Benchmark for AgTiF6 (P-1)

Volume: expt.: 14.10 Å³/atom (diffraction) | calculated: SevenNet-l3i5 (machine-learned potential) 15.71 Å³/atom; vdW-DF 14.57 Å³/atom; HISS 15.98 Å³/atom; r2SCAN 13.85 Å³/atom; LDA+U 12.35 Å³/atom; MACE-MPA-0 (machine-learned potential) 16.24 Å³/atom; PBE 15.87 Å³/atom; r2SCAN+U 13.88 Å³/atom; HSE06 15.73 Å³/atom; PBEsol 14.55 Å³/atom; r2SCAN+U+rVV10 13.18 Å³/atom